Simulation summary

[CAM-B3LYP] GaNi₂O₆Sb (space group R3): calculated lowest direct band-gap energy E_dir = 6.413 eV, largest atomic spin magnetic moment = 1.705 μB
[HSE06] fluorite-type O₂Si (space group Fm3̄m): calculated lowest direct band-gap energy E_dir = 3.608 eV, relative total energy (Pa3̄ phase taken as zero) = 807.0 meV per atom [measured: O2Si (P42/mnm): optical gap = 8.75 eV (single crystal, 290 K, optical absorption threshold)]
[HSE06@PBE] CuAu-ordered GaP₀.₅As₀.₅ (space group P4̄m2), biaxial ε∥ = -1%, (001) plane: calculated lowest direct band-gap energy E_dir = 1.983 eV [measured: GaP0.5As0.5 (alloy, F-43m): smallest direct gap = 2.04 eV (polycrystal, 1e+17 carriers per cm³, 300 K, electroreflectance)]
[optB88-vdW] Cs₂I₆RbTl₃ (space group C2/m), ε_biax = -3.6% in the (001) plane, all other strains zero: calculated lowest direct band-gap energy E_dir = 3.099 eV
[LDA] O₃Se (space group P4̄2₁c), 2 GPa: calculated lowest direct band-gap energy E_dir = 2.529 eV
[r2SCAN] Ag₂BeGeS₄ (space group I4̄2m): calculated lowest direct band-gap energy E_dir = 1.123 eV
[MN12-SX] Mg₃Nb₆O₁₁ (space group P3̄m1), biaxial ε∥ = -2.25%, (0001) plane: calculated lowest direct band-gap energy E_dir = 1.768 eV
[MS2] Sr2SnO4 (space group P42/ncm): calculated lowest direct band-gap energy E_dir = 3.267 eV [measured: Sr2SnO4 (Cmce): optical gap = 4.6 eV (roughly, at an unstated temperature, by optical absorption)]
[HSE06+D3(BJ)] C18H12N4 (space group P-1), at 2 GPa: calculated lowest direct band-gap energy E_dir = 1.969 eV, hole conductivity effective mass (directional harmonic mean) = 0.548 mₑ
[rev-vdW-DF2] S₂Se₂Te₂W₃ (space group P3m1), biaxial ε∥ = -3%, (0001) plane (remark: doubtful: the gap is so narrow that the bands may be crossed or inverted): calculated lowest direct band-gap energy E_dir = 0.612 eV
[r2SCANh] Zn2HgTe3 (space group P1), -2.4% uniaxial strain along [001]: calculated lowest direct band-gap energy E_dir = 1.079 eV
[evGW@r2SCAN] AsPSnZn (space group I2₁2₁2₁), uniaxial [100] strain of +1.2%: calculated lowest direct band-gap energy E_dir = 1.123 eV